How well do first-principles methods describe CsU2O4F5 (Cmcm)?

Volume: calculated: r²SCAN 19.14 Å³/atom | measured: 18.56 Å³/atom (293 K, diffraction)